At the SevenNet-l3i5+D3(BJ) (machine-learned potential) level, GdY3Sc4O12 (Pm) shows a cell volume per atom of 12 Å^3/atom.

According to EAM (force field), PtCu2 (P-3m1) has a cell volume per atom of 13 Å^3/atom.

At the r2SCAN meta-GGA level, Li2PbO3 (C2/c) shows a cell volume per atom of 11 Å^3/atom.

At the r2SCAN meta-GGA level, CuIr2Al4 (P4/mmm) shows a cell volume per atom of 15 Å^3/atom.

At the SevenNet-0 (machine-learned potential) level, YSc2InN4 (C2/m) shows a cell volume per atom of 13 Å^3/atom.

According to MACE-MPA-0 (machine-learned potential), BaV2O6 (P2_1/c) has a cell volume per atom of 14 Å^3/atom.

At the PET-MAD-S 1.6 (machine-learned potential) level, LaRh2Zn5 (Immm) shows a cell volume per atom of 18 Å^3/atom.

At the DFT (PBEsol) level, ordered BaSrHf0.5Ti0.5S4 (Amm2) shows a cell volume per atom of 25 Å^3/atom.

At the DFT (PBEsol) level, SrSnS2F (P4/nmm) shows a cell volume per atom of 21 Å^3/atom.

Experimentally, Nb3B4 (Immm) has a volume of 10.97 Å³/atom (diffraction). At the PET-OMAD-S (machine-learned potential) level, Nb3B4 (Immm) shows a cell volume per atom of 10 Å^3/atom.

At the HSE06 hybrid DFT level, CsScCdCl6 (P312) shows a cell volume per atom of 34 Å^3/atom.

As measured, Ba2CuSi2O7 (P-421m) has a volume of 15.19 Å³/atom (diffraction). At the r2SCAN0 level, Ba2CuSi2O7 (P-42_1m) shows a cell volume per atom of 15 Å^3/atom.